DFT results

Fe (space group I4/mmm), +1.2% uniaxial strain parallel to [001] by MACE-MPA-0 (machine-learned potential) → volume 10.4 Å³ per atom [experiment: unstrained Fe (Im-3m): volume = 11.73 Å³/atom (diffraction)]
TaNbO5 (tantalum niobium oxide) (space group P2_1/m), -3% isotropic strain within the (001) plane by PET-MAD-S 1.6 (machine-learned potential) → energy relative to the unstrained cell 23.79 meV/atom, mean in-plane stress, positive in tension -10.54 GPa
β-N4Si3, P = 2.5 GPa by DFT-PBEsol → lattice constant a 7.601 Å, lattice constant c 2.902 Å, density 3.208 g/cm³, mean distance to the nearest neighbour 1.731 Å, shortest distance from N to its first shell of neighbours 1.728 Å, longest distance from N to its first shell of neighbours 1.736 Å [experiment: N4Si3 (P63/m) at ambient pressure: density = 3.2 g/cm³ (ceramic, hot-pressed, >95% N4Si3); N4Si3 (β, P63/m) at ambient pressure: a = 7.608, c = 2.911 Å]
LaLu2AlO6 (lanthanum lutetium aluminum oxide) (space group Pmn2_1) by MACE-MPA-0 (machine-learned potential) → volume 13.3 Å³ per atom